Computed values

| Compound | Symmetry | Case | Theory | Result | experiment |
|---|---|---|---|---|---|
| LuAlTeO₆ | P312, no. 149 | - | HSE06 | atomic volume 11.5 Å3/atom | - |
| Sc₃TcC₄ | Immm, no. 71 | - | r²SCAN | mass density 5.01 g cm⁻³; decomposition energy (negative if stable) 28 meV atom⁻¹; cohesive energy of the solid 6.67 eV per atom; total DOS at the Fermi energy 0.24 per eV per atom | - |
| Ti₂O₃ | Ibca, no. 73 | - | r²SCAN+U | largest local moment 0.74 μ_B; magnetic polarization J 0.42 T; energy change from FM to the most stable non-FM ordering 7 meV per magnetic atom | - |
| TaVO₅ | P2₁/c, no. 14 | - | r²SCAN+U+rVV10 | elastic shear modulus 38 GPa; tensile modulus 85 GPa | - |
| Hf3ZrC4 | Cmmm | - | the Boltzmann equation for a metal (on r²SCAN's electron-phonon coupling, with PBEsol's spin-orbit correction) | conduction-electron mean free path at 300 K calculated with r2SCAN plus any correction for spin-orbit interaction 24.6 nm; phonon-limited electrical resistivity at 300 K 15.62 μΩ·cm; line resistivity at 8 nm linewidth and 300 K (square cross-section, r2SCAN with any spin-orbit coupling correction) 42.6 μΩ·cm; r2SCAN Drude scattering time τ of electrons at 300 K, including any SOC correction 29.0 fs; r2SCAN electrical resistivity anisotropy ratio (max/min, including any SOC correction) 1.03; lowest principal value of ρe-ph at 300 K from r2SCAN with any correction for spin-orbit interaction 15.36 μΩ·cm | - |
| La₁₆As₂O₁₆Te₃Se₂ | C2/m, no. 12 | - | r²SCAN+rVV10 | enthalpy of formation -3.21 eV per atom | - |
| Ca₂MgTe₃ | P3̄m1, no. 164 | - | r²SCAN+rVV10 | enthalpy of formation -1.60 eV per atom | - |
| V₃NiB₅ | Cmcm, no. 63 | - | PBEsol | atomic volume 8.2 Å3/atom | - |
| Li₂Lu₂Y₄N₇ | I4/mmm, no. 139 | - | r²SCAN | magnetic moment per atom 0.00 μB per atom | - |
| FeNiB₂ | P2₁/m, no. 11 | - | r²SCAN | mass density 7.15 g cm⁻³; decomposition energy (negative if stable) 19 meV atom⁻¹; total DOS at the Fermi energy 0.42 per eV per atom | - |
| Sc₃NbAs₄ | P6₃/mmc, no. 194 | - | PBEsol | elastic shear modulus 64 GPa; tensile modulus 160 GPa | - |
| Tl₂Zn₃Te₄ | C2/c, no. 15 | - | r²SCAN | mass density 7.01 g cm⁻³; decomposition energy (negative if stable) 43 meV atom⁻¹; cohesive energy of the solid 2.42 eV per atom | - |
| Y₂S₃ | Fddd, no. 70 | - | r²SCAN+rVV10 | enthalpy of formation -2.40 eV per atom | Y2S3 (P21/m): formation enthalpy = -1180 kJ/mol (298 K) |
| NdBi₂ | Cmce, no. 64 | - | isotropic Eliashberg theory in r²SCAN | Tc (iso. Eliashberg, r2SCAN) 0.0 K | - |
| YZrNbB₆ | P6mm, no. 183 | spin-orbit: if heavy | phonons alone in r²SCAN, at 300 K | phonon-limited electrical resistivity at 300 K (r2SCAN, including any spin-orbit correction) 10.67 μΩ·cm; conduction-electron mean free path at 300 K calculated with r2SCAN plus any correction for spin-orbit interaction 26.3 nm | - |
| CdP2 | Pna21 | - | r²SCANh | atomic volume 23.3 Å3/atom | volume = 23.07 Å³/atom (diffraction) |